First-principles data

* SrPbGe$_2$O$_6$ (P4/mmm), +1.5% uniaxial strain along [001]: GGA-PBEsol density of states within about 0.2 eV of the Fermi level 0.012 states/eV per atom, energy relative to the unstrained cell 1.657 meV/atom, uniaxial stress, positive in tension 3.257 GPa
* Zn$_4$P$_2$S (P4/mmm), on the lattice of Zn4As2S: GGA-PBE (remark: doubtful) density of states within about 0.2 eV of the Fermi level 0.322 states/eV per atom
* famatinite Cu$_3$SbS$_4$, +1.5% biaxial strain in the (100) plane: GGA-PBEsol density of states within about 0.2 eV of the Fermi level 0.257 states/eV per atom, energy relative to the unstrained cell 1.991 meV/atom, mean in-plane stress, positive in tension 1.176 GPa
* WC-type NbN, at 4 GPa: GGA-PBEsol density of states within about 0.2 eV of the Fermi level 0.118 states/eV per atom
* In$_3$Au (Fm$\bar{3}$m): GGA-PBEsol density of states within about 0.2 eV of the Fermi level 0.398 states/eV per atom
* PtAuHg$_2$Ge$_2$ (R$\bar{3}$m): GGA-PBE density of states within about 0.2 eV of the Fermi level 0.433 states/eV per atom
* TaTiSi$_2$ (Cmmm): GGA-PBE density of states within about 0.2 eV of the Fermi level 0.545 states/eV per atom, mean Fermi velocity 4.412 10⁵ m/s
* ordered Sn$_{0.1}$Si$_{0.4}$Ge$_{0.5}$ (R3m), -2% biaxial strain in the (0001) plane: GGA-PBEsol density of states within about 0.2 eV of the Fermi level 0.101 states/eV per atom, energy relative to the unstrained cell 9.565 meV/atom, mean in-plane stress, positive in tension -3.413 GPa
* NiAs-type NiBi: TPSS density of states within about 0.2 eV of the Fermi level 0.640 states/eV per atom, mean Fermi velocity 6.258 10⁵ m/s
* HfTi$_2$N$_3$ (P$\bar{3}$m1): GGA-PBEsol density of states within about 0.2 eV of the Fermi level 0.346 states/eV per atom, Drude plasma energy (mean over directions) 6.793 eV, Drude plasma energy (in the basal plane) 6.798 eV, Drude plasma energy (along c) 6.783 eV, resistivity times mean free path, ρλ (mean over directions) 7.894 10⁻¹⁶ Ω m², resistivity times mean free path, ρλ (in the basal plane) 7.643 10⁻¹⁶ Ω m²
* Co$_2$RhPt (P3m1), on the lattice of Ru2RhPt: GGA-PBEsol density of states within about 0.2 eV of the Fermi level 1.213 states/eV per atom, spin polarisation near the Fermi level -35.55 %, largest spin moment on one atom 2.012 μB
* ordered Ta$_{0.5}$Nb$_{0.5}$C (R$\bar{3}$m): r²SCAN+rVV10 density of states within about 0.2 eV of the Fermi level 0.324 states/eV per atom, mean Fermi velocity 7.876 10⁵ m/s
* Ba2Cu2PSb (P-6m2), +1% biaxial strain in the (0001) plane: GGA-PBE density of states within about 0.2 eV of the Fermi level 0.194 states/eV per atom
* AgSbF$_2$Br$_2$ (P4mm), +0.5% biaxial strain in the (001) plane: DFT-LDA (remark: doubtful: it relaxed to a cell whose proportions differ from the given one's by over 8%) density of states within about 0.2 eV of the Fermi level 0.094 states/eV per atom, energy relative to the unstrained cell 0.244 meV/atom, mean in-plane stress, positive in tension 0.360 GPa
* Fe3Si (Fm-3m): GGA-PBEsol density of states within about 0.2 eV of the Fermi level 0.787 states/eV per atom, mean Fermi velocity 2.466 10⁵ m/s, spin polarisation near the Fermi level -6.59 %, largest spin moment on one atom 2.498 μB; vs expt.: ordered moment 2.2 μB (for Fe)
* Zr$_4$WC$_5$ (R$\bar{3}$m), +2% biaxial strain in the (0001) plane: r²SCAN density of states within about 0.2 eV of the Fermi level 0.218 states/eV per atom, energy relative to the unstrained cell 15.58 meV/atom, mean in-plane stress, positive in tension 9.915 GPa
* LiGaO$_2$ (P4mm): DFT-LDA (remark: doubtful) density of states within about 0.2 eV of the Fermi level 0.037 states/eV per atom
* TiPtAl$_2$ (Fm$\bar{3}$m), +1% uniaxial strain along [110]: DFT-LDA density of states within about 0.2 eV of the Fermi level 0.893 states/eV per atom, mean Fermi velocity 2.425 10⁵ m/s, spin polarisation near the Fermi level 40.94 %, largest spin moment on one atom 1.335 μB
* AlNbCo$_6$ (P4/mmm): GGA-PBE density of states within about 0.2 eV of the Fermi level 1.187 states/eV per atom, spin polarisation near the Fermi level -28.71 %, largest spin moment on one atom 0.768 μB
* HgSiNBi (P3m1): GGA-PBEsol density of states within about 0.2 eV of the Fermi level 0.164 states/eV per atom, mean Fermi velocity 3.140 10⁵ m/s
* TaWSi4 (C2/m), +2.4% biaxial strain in the (010) plane, other dimensions held: GGA-PBE density of states within about 0.2 eV of the Fermi level 0.268 states/eV per atom, energy relative to the unstrained cell 22.57 meV/atom, mean in-plane stress, positive in tension 10.24 GPa
* bcc W: TPSS density of states within about 0.2 eV of the Fermi level 0.451 states/eV per atom, mean Fermi velocity 7.848 10⁵ m/s
* NaLiHg (P-6m2): r²SCAN density of states within about 0.2 eV of the Fermi level 0.494 states/eV per atom, mean Fermi velocity 7.319 10⁵ m/s
* hcp Mg (P6$_3$/mmc), -0.8% biaxial strain in the (11-20) plane: vdW-DF-cx density of states within about 0.2 eV of the Fermi level 0.368 states/eV per atom, energy relative to the unstrained cell 0.885 meV/atom, mean in-plane stress, positive in tension -0.776 GPa
* A15 Nb$_3$Pt (Pm$\bar{3}$n), at 4 GPa: WC density of states within about 0.2 eV of the Fermi level 1.182 states/eV per atom
* L12 Pd$_3$Fe: GGA-PBE density of states within about 0.2 eV of the Fermi level 0.872 states/eV per atom, mean Fermi velocity 3.016 10⁵ m/s, spin polarisation near the Fermi level -48.23 %, shear modulus (Hill average) 67.20 GPa, Young's modulus (Hill average) 178.1 GPa, elastic constant C11 225.9 GPa; vs expt.: C11 206 GPa (L12 ordered (Cu3Au type), 80 K)
* Cr4AlSnC2 (P-6m2): GGA-PBEsol density of states within about 0.2 eV of the Fermi level 0.940 states/eV per atom, spin polarisation near the Fermi level -6.53 %, largest spin moment on one atom 0.501 μB
* ZnAuInO$_4$ (R3m): GGA-PBE density of states within about 0.2 eV of the Fermi level 0.236 states/eV per atom
* MoGeSi (Cmmm), +2.4% uniaxial strain along [001], other dimensions held: GGA-PBE density of states within about 0.2 eV of the Fermi level 0.143 states/eV per atom, energy relative to the unstrained cell 9.491 meV/atom, uniaxial stress, positive in tension 8.663 GPa
* KAlRu2O6 (Imm2), +0.5% biaxial strain in the (001) plane: DFT-LDA (remark: doubtful: the average over energy may be far from the value at the Fermi level itself, and can even change the other way) density of states within about 0.2 eV of the Fermi level 0.660 states/eV per atom
* MnFeSi (P6$_3$/mmc), on the lattice of MnFeGe: GGA-PBE density of states within about 0.2 eV of the Fermi level 0.699 states/eV per atom, spin polarisation near the Fermi level -7.55 %, largest spin moment on one atom 2.342 μB
* CoFe (P$\bar{6}$m2), +1% uniaxial strain along [0001]: GGA-PBEsol (remark: doubtful) density of states within about 0.2 eV of the Fermi level 1.753 states/eV per atom, mean Fermi velocity 2.552 10⁵ m/s, energy relative to the unstrained cell 1.674 meV/atom, uniaxial stress, positive in tension 5.031 GPa